First-principles data

compound  space group  case  functional  remark  result  experimental value
Ag₂GeHgS₂Se₂  Fmm2  -  B1WC  -  computed direct band gap 0.788 eV  -
SSeZn₂  I4̄2d  -0.5% biaxial strain parallel to (110)  DD-RSH-CAM  -  computed direct band gap 3.346 eV  -
AgAsBa₂  Fm3̄m  keeping the Sr₂AgAs lattice  WC  doubtful: the gap is so narrow that the bands may be crossed or inverted  computed direct band gap 0.330 eV  -
Ba₂FInO₃  P4/nmm  +2% biaxial strain parallel to (001)  evGW@r2SCAN  -  computed direct band gap 4.909 eV  -
Br₄RaSr  R3̄m  +1% biaxial strain parallel to (0001)  HSE06  -  computed direct band gap 5.530 eV  -
AuCs₂I  Fm3̄m  -  ωB97X  -  computed direct band gap 7.561 eV  -
Al₈As₄P₃Sb  Pm  -  evGW0@r2SCAN  -  computed direct band gap 1.632 eV  -
BCaN₂Na  I4̄m2  -  r²SCAN  -  computed direct band gap 2.346 eV  -
Ag₄CsKRb₂S₄  C2/m  -  DSH  -  computed direct band gap 2.045 eV  -
SrPbSe2  P4/mmm  -  HSE06  -  computed direct band gap 1.321 eV  -
Ag₂GeS₃  Cc  +1% biaxial strain parallel to (010)  HSE06  -  computed direct band gap 1.528 eV; total energy per atom referenced to zero strain 1.000 meV per atom; ⟨σ∥⟩ (tension positive) 0.744 GPa  unstrained Ag2GeS3 (Cmc21): smallest direct gap 2.13 eV (powder, UV-vis diffuse reflectance)
Cu₂HgS₂Se₂Si  Fmm2  -  HLE17  -  computed direct band gap 0.916 eV  -
Al₂BiP  I4̄2d  uniaxial strain ε = +3% along [001]  DSH  -  computed direct band gap 1.673 eV  -
Cs₂N₂S  R3̄m  -  HSE06  -  computed direct band gap 2.313 eV  -
CsKScBiS4  P2/m  -  WC  -  computed direct band gap 1.877 eV  -
C₄O₆  P2₁/c  -  r2SCAN+D3(BJ)  -  computed direct band gap 4.032 eV  -